Computed values

Q: What does DFT-r2SCAN give for LiMgH3 (R3c)?
A: The theoretical maximum gap around the Fermi energy is 4.650 eV and the theoretical occupied-unoccupied gap is 4.650 eV.

Task: estimate the DFT-PBE result for neutral Hf_Ti (site 1 of 2) in ordered Hf0.25Ti0.75O2 (P-4m2, #115) (cell size N_atoms = 48).
Answer: theoretical maximum gap around the Fermi energy 2.092 eV and theoretical occupied-unoccupied gap 2.092 eV

Q: What does HSE06@PBE give for ordered Cd0.75Zn0.25Te (P3m1, #156)?
A: The theoretical maximum gap around the Fermi energy is 1.284 eV and the theoretical occupied-unoccupied gap is 1.284 eV.

Task: estimate the DFT-r2SCAN result for Sn substituting for P in MoPO5 (P4/n) (1 in 4).
Answer: theoretical maximum gap around the Fermi energy 2.264 eV and theoretical occupied-unoccupied gap 0.000 eV

Q: What does HSE03 give for Si_N in yttrium nitride (P63/mmc, #194) (1 out of 24)?
A: The theoretical maximum gap around the Fermi energy is 0.815 eV, the theoretical occupied-unoccupied gap is 0.815 eV, the total magnetization of the cell is 1 μ_B and the largest atomic spin magnetic moment is 0.213 μ_B.
In experiments on undoped YN (Fm-3m), the band gap is 1.5 eV.

Q: What does DFT-HSE06 give for SnSi2 (C2/m, #12) (remark: doubtful: the k-points may have missed a band edge, or a crossing of bands)?
A: The theoretical maximum gap around the Fermi energy is 0.829 eV and the theoretical occupied-unoccupied gap is 0.829 eV.

Task: estimate the PBE0 result for F_O (site 2 of 3) in TiSi3O8 (Immm, #71) (1 out of 24).
Answer: theoretical maximum gap around the Fermi energy 3.001 eV, theoretical occupied-unoccupied gap 0.000 eV, total magnetization of the cell 1 μ_B and largest atomic spin magnetic moment 0.558 μ_B

Task: estimate the DFT-PBE result for a neutral Ge-on-Si antisite (site 4 of 5) in GeSi5N8 (Pm) (28-atom cell).
Answer: theoretical maximum gap around the Fermi energy 3.982 eV and theoretical occupied-unoccupied gap 3.982 eV

Q: What does DFT-r2SCAN give for C_N (site 2 of 2) in beta-silicon nitride (doped with 12.5% carbon)?
A: The theoretical maximum gap around the Fermi energy is 2.573 eV and the theoretical occupied-unoccupied gap is 0.942 eV.
As measured, undoped Si3N4 (amorphous) has a band gap of 5.0 eV (298 K).

Task: estimate the DFT-HSE06 result for neutral V_In in InGaAl2N4 (P-42m, #111) (cell size N_atoms = 32) (remark: doubtful).
Answer: theoretical maximum gap around the Fermi energy 1.140 eV and theoretical occupied-unoccupied gap 1.140 eV

Q: What does DFT (LDA) give for neutral V_O (site 1 of 3) in ZrSn3O8 (Immm, #71) (cell size N_atoms = 24)?
A: The theoretical maximum gap around the Fermi energy is 0.559 eV and the theoretical occupied-unoccupied gap is 0.559 eV.

Task: estimate the MS2 result for ordered SnS1.25Se0.75 (R3m, #160).
Answer: theoretical maximum gap around the Fermi energy 0.852 eV and theoretical occupied-unoccupied gap 0.852 eV
In the lab, SnS1.25Se0.75 (alloy, P-3m1) shows an optical gap of 1.71 eV (300 K, piezoreflectance).

Q: What does HSE06@PBE give for neutral V_Se in Zn3SSeTe (P3m1, #156) (cell size N_atoms = 24)?
A: The theoretical maximum gap around the Fermi energy is 1.218 eV and the theoretical occupied-unoccupied gap is 1.218 eV.

Q: What does DFT-HSE06 give for N_O (3-fold site) in sodium chromate (Cmcm, #63) (doped with 12.5% nitrogen) (remark: doubtful)?
A: The theoretical maximum gap around the Fermi energy is 1.697 eV.

Q: What does DFT (LDA) give for Ga4Al4As7Sb (Pm)?
A: The theoretical maximum gap around the Fermi energy is 0.279 eV and the theoretical occupied-unoccupied gap is 0.279 eV.

Task: estimate the DFT-r2SCAN result for a neutral C vacancy (4-fold site) in Al6C3N2 (R-3m) (33-atom cell) (remark: doubtful).
Answer: theoretical maximum gap around the Fermi energy 1.157 eV